First-principles data

Crystal	Space group	System	experiment	Functional	Remark	Result
tetragonal tribarium silicate	I4/mcm, #140	Ni atom occupying a Si lattice site (Ni_Si), 1-in-4 replacement	-	HSE06 hybrid DFT	-	calculated max. energy gap near E_F 2.454 eV; calculated energy separation between the highest filled and lowest empty states 1.135 eV; net spin magnetic moment per cell 4 μB; largest local spin magnetic moment μ_spin 2.120 μB
tetragonal In2GaAl2As5	I-4m2, #119	-	-	HSE06 hybrid DFT	-	calculated max. energy gap near E_F 1.299 eV; calculated energy separation between the highest filled and lowest empty states 1.299 eV
tetragonal Cs3RbTe2	P-4m2, #115	-	-	HSE12s	-	calculated max. energy gap near E_F 2.444 eV; calculated energy separation between the highest filled and lowest empty states 2.444 eV
monoclinic HgZn4S3Te2	Cm, #8	neutral native Te interstitial (Te_i), 30-atom supercell	-	r2SCAN0	-	calculated max. energy gap near E_F 2.520 eV; calculated energy separation between the highest filled and lowest empty states 2.520 eV
tetragonal Ba3Hf2O7	I4/mmm, #139	Lu atom occupying a Hf lattice site (Lu_Hf), 1-in-4 replacement	-	PBEsol+U	doubtful: the moment doesn't fit the electron count, so bands are partly filled on this k-mesh	calculated max. energy gap near E_F 3.459 eV; calculated energy separation between the highest filled and lowest empty states 0.000 eV
trigonal Sr3Ti2SnO9	P-3m1, #164	-	-	TASK	-	calculated max. energy gap near E_F 3.431 eV; calculated energy separation between the highest filled and lowest empty states 3.431 eV
tetragonal tungsten trioxide	P-421m, #113	Ru atom occupying a W lattice site (Ru_W), 1-in-8 replacement	WO3 (P21/c): band gap = 2.6 eV (n-type)	DD-PBE0	doubtful	calculated max. energy gap near E_F 1.145 eV
Al4CO4	Cmc21	-	-	DSH	-	calculated max. energy gap near E_F 6.615 eV; calculated energy separation between the highest filled and lowest empty states 6.615 eV
thoreaulite (Ta2SnO6)	-	vanadium atom occupying a Ta lattice site, dopant: V, 25%	-	HSE06 hybrid DFT	-	calculated max. energy gap near E_F 2.082 eV; calculated energy separation between the highest filled and lowest empty states 2.082 eV
wurtz-stannite Ag2CdSiS4	-	Cr atom occupying a Cd lattice site (Cr_Cd), 1-in-4 replacement	undoped Ag2CdSiS4 (Pmn21): band gap = 2.56 eV (powder, diffuse reflectance)	DD-PBE0	-	calculated max. energy gap near E_F 2.012 eV; calculated energy separation between the highest filled and lowest empty states 2.012 eV; net spin magnetic moment per cell 4 μB; largest local spin magnetic moment μ_spin 3.514 μB
monoclinic Zr2Sn3Se10	C2/m, #12	-	-	r2SCAN+D3(BJ)	-	calculated max. energy gap near E_F 0.726 eV; calculated energy separation between the highest filled and lowest empty states 0.726 eV
trigonal HfSn3S4Se4	P3m1, #156	-	-	DFT-LDA	-	calculated max. energy gap near E_F 0.473 eV; calculated energy separation between the highest filled and lowest empty states 0.473 eV
Rb2Mn3S4	Ibam	-	-	DFT-LDA	not the ground state	calculated max. energy gap near E_F 0.442 eV; calculated energy separation between the highest filled and lowest empty states 0.442 eV
Ga7P6As	Cm	-	-	r2SCAN meta-GGA	-	calculated max. energy gap near E_F 1.763 eV; calculated energy separation between the highest filled and lowest empty states 1.763 eV
orthorhombic Mg3Pb5S8	Amm2, #38	neutral vacancy on the Pb sublattice (V_Pb) (site 2 of 4), 32-atom supercell	-	EV93	-	calculated max. energy gap near E_F 1.676 eV; calculated energy separation between the highest filled and lowest empty states 0.000 eV
orthorhombic LaLuSc2O6	Imm2, #44	N atom occupying an O lattice site (N_O) (site 3 of 3), 1-in-18 replacement	-	HSE06 hybrid DFT	-	calculated max. energy gap near E_F 2.489 eV; calculated energy separation between the highest filled and lowest empty states 2.070 eV; net spin magnetic moment per cell 1 μB; largest local spin magnetic moment μ_spin 0.730 μB
trirutile Ta2VO6	-	Bi atom occupying a Ta lattice site (Bi_Ta), 1-in-8 replacement	-	r2SCAN0	not the ground state; doubtful	calculated max. energy gap near E_F 2.211 eV; calculated energy separation between the highest filled and lowest empty states 2.211 eV
Ba2BiTaO6	C2/m	Sr substituting for Ba, 1 in 8	Ba2BiTaO6 (R-3): band gap = 3.2 eV (film, 40 nm, optical absorption)	SCAN	-	calculated max. energy gap near E_F 2.921 eV; calculated energy separation between the highest filled and lowest empty states 2.921 eV
Ba2ScBiO6	R-3	-	-	DFT (PBEsol)	-	calculated max. energy gap near E_F 1.935 eV; calculated energy separation between the highest filled and lowest empty states 1.935 eV
BiSbSeTe2	-	Br atom occupying a Te lattice site (Br_Te) (next to 3 Bi) in a sheet, dopant: Br, 7.14%	-	DFT-LDA	-	calculated max. energy gap near E_F 0.580 eV; calculated energy separation between the highest filled and lowest empty states 0.000 eV
Hf3TiS5Se3	-	2D sheet	-	HISS	-	calculated max. energy gap near E_F 1.423 eV; calculated energy separation between the highest filled and lowest empty states 1.423 eV
cubic Cs2KRhCl6	Fm-3m, #225	neutral vacancy on the Cs sublattice (V_Cs), 40-atom supercell	-	HSE06 hybrid DFT	-	calculated max. energy gap near E_F 2.980 eV; calculated energy separation between the highest filled and lowest empty states 0.000 eV; net spin magnetic moment per cell 1 μB; largest local spin magnetic moment μ_spin 0.158 μB
TiSn4S9Se	P1	-	-	HSE06+D3(BJ)	-	calculated max. energy gap near E_F 0.885 eV; calculated energy separation between the highest filled and lowest empty states 0.885 eV
rhombohedral Mg3ZnO4	R3m, #160	Ag atom occupying a Mg lattice site (Ag_Mg) (site 2 of 6), dopant: Ag, 5.56%	-	DFT (PBEsol)	-	calculated max. energy gap near E_F 1.918 eV; calculated energy separation between the highest filled and lowest empty states 0.113 eV